SCAN predicts that Br substituting for Cl (Br_Cl) (next to 2 Ti) in a sheet of ZnTiO2Cl2 (1 of 8 replaced) (remark: doubtful) has an ionization potential of 7.79 eV.
PBEsol gives a (100)-oriented tetragonal CsHF2 surface (d_slab = 9.2 Å) an ionization potential of 7.46 eV.
LAK predicts that a 2D sheet of Sn3ZnO4 (#25) (2-layer stack) (remark: doubtful) has an ionization potential of 4.04 eV.
PBE+D3(BJ) gives a 2D sheet of Ga6TeSe3S2 (#8) (3-layer stack) (remark: doubtful) an ionization potential of 5.69 eV.
PBE0@PBE predicts that a (100)-oriented matlockite-type BaFCl surface (#129) (d_slab = 8.7 Å) has an ionization potential of 7.71 eV.
PBEsol gives a (001)-oriented CdAs surface (#61) (d_slab = 8.0 Å) an ionization potential of 4.66 eV.
vdW-DF-cx gives a (010)-oriented monoclinic HfO2 surface (#14) (d_slab = 10.3 Å) an ionization potential of 3.65 eV.
optB88-vdW gives a (010)-oriented ZrTiO4 surface (#18) (d_slab = 12.8 Å) an ionization potential of 6.89 eV.
PBE predicts that the (11-20) surface of SnGe2 (P3m1) (8.6 Å film, hydrogen-capped) has an ionization potential of 4.53 eV.
LDA gives a 2D sheet of 1T-PtSSe (3-layer stack) (remark: doubtful) an ionization potential of 5.82 eV.
PBE gives the (111) surface of Mg2Si (Fm-3m) (11.0 Å film) an ionization potential of 3.31 eV.
LDA gives the (0001) surface of alpha-Ga2O3 (R-3c) (6.8 Å film) an ionization potential of 7.46 eV.
PBE+D4 predicts that a (110)-oriented chalcopyrite-type CuPN2 surface (d_slab = 4.6 Å) has an ionization potential of 5.51 eV.
Experiment gives SnO2 (rutile, P42/mnm) an ionisation energy of 8.5 eV. HSE06@PBE predicts that a (001)-oriented alpha-PbO2-type SnO2 surface (d_slab = 7.9 Å) has an ionization potential of 8.54 eV.
PBEsol predicts that a (010)-oriented marcasite-type FeSe2 surface (#58) (d_slab = 14.5 Å) (remark: doubtful) has an ionization potential of 4.89 eV.
rev-vdW-DF2 gives a 2D sheet of B2CSe (#160) (layer count 1) (remark: doubtful) an ionization potential of 4.46 eV.